Computed values

compound & space group & case & functional & remark & volume [Å³/atom] & observed \\
\hline
Cu$_{2}$B$_{2}$S$_{3}$Se & Pc & - & PET-MAD-S 1.6 (machine-learned potential) & - & 14.7 & - \\
ordered Sn$_{0.5}$Ge$_{3.5}$C & I$\bar{4}$m2 & -0.75% uniaxial strain along [100] & GFN1-xTB (tight binding) & - & 20.0 & - \\
Ti$_{2}$LaKO$_{6}$ & Amm2 & started as Cm & PBEsol+U & - & 12.1 & - \\
molybdenum(IV) selenide & P$\bar{6}$m2 & at 2 GPa & rev-vdW-DF2 & - & 20.2 & - \\
Al$_{3}$Pt$_{2}$ & P$\bar{3}$m1 & -1% uniaxial strain along [11-20] & DFT-r2SCAN & - & 15.9 & - \\
AuCa$_{2}$O$_{2}$I & R$\bar{3}$m & -0.75% biaxial strain in the (10-10) plane & DFT-r2SCAN & - & 21.4 & - \\
Nb$_{3}$Ge$_{2}$ & P4/mbm & - & DFT-r2SCAN & - & 16.7 & - \\
TiVPtS6 & Cm & -3% biaxial strain in the (010) plane & r2SCAN+D3(BJ) & - & 17.7 & - \\
AlCo$_{3}$Mo$_{2}$ & Cmmm & at 6 GPa & SevenNet-l3i5 (machine-learned potential) & - & 12.4 & - \\
Pb$_{3}$Zn$_{2}$S$_{3}$Se$_{2}$ & Imm2 & - & PET-OMat-S (machine-learned potential) & - & 24.5 & - \\
ordered Ta$_{0.5}$Nb$_{0.5}$Rh$_{3}$ & P4/mmm & -1.5% biaxial strain in the (001) plane & PET-OMAD-S (machine-learned potential) & - & 14.0 & - \\
C$_{17}$Fe$_{5}$NiO$_{16}$ & P$\bar{1}$ & - & r2SCAN+D3(BJ) & doubtful: the cell isn't fully relaxed & 14.4 & volume = 15.32 Å³/atom (296 K, diffraction) \\
Pb$_{4}$Mg$_{3}$S$_{7}$ & R$\bar{3}$m & at 1.5 GPa & DFT-r2SCAN & - & 22.1 & - \\
InZnKCl$_{6}$ & P312 & - & DFT-r2SCAN & - & 27.7 & - \\
Al$_{3}$Co$_{2}$ & P$\bar{3}$m1 & -2% biaxial strain in the (11-20) plane & MEAM (force field) & - & 13.2 & - \\
Ni$_{2}$PtGe$_{4}$ & R$\bar{3}$m & -2.4% biaxial strain in the (0001) plane & PET-OMat-S (machine-learned potential) & - & 15.2 & - \\
In$_{6}$Rh$_{4}$Nb$_{3}$Sc$_{3}$ & Amm2 & - & GAM & - & 19.5 & - \\
CClF3 & Cmc21 & at 4.5 GPa & r2SCAN+D3(BJ) & - & 12.5 & - \\
Ga$_{6}$CoBa & P4/mmm & - & DFT-PBEsol & - & 18.6 & - \\
Al$_{2}$In$_{3}$PSb$_{4}$ & C2 & - & DFT-PBEsol & - & 29.9 & - \\
Ta$_{5}$CN$_{4}$ & R$\bar{3}$m & - & MACE-MPA-0 (machine-learned potential) & - & 11.0 & - \\
Cu4CdHgBr8 & Amm2 & - & revTPSS & - & 27.6 & - \\
SiGe$_{3}$N$_{4}$O$_{2}$ & P1 & +1.5% biaxial strain in the (001) plane & DFT-HSE06 & - & 13.6 & - \\
tantalum heminitride & P$\bar{3}$1m & -1.2% uniaxial strain along [1-100] & r2SCAN+SOC & - & 13.2 & - \\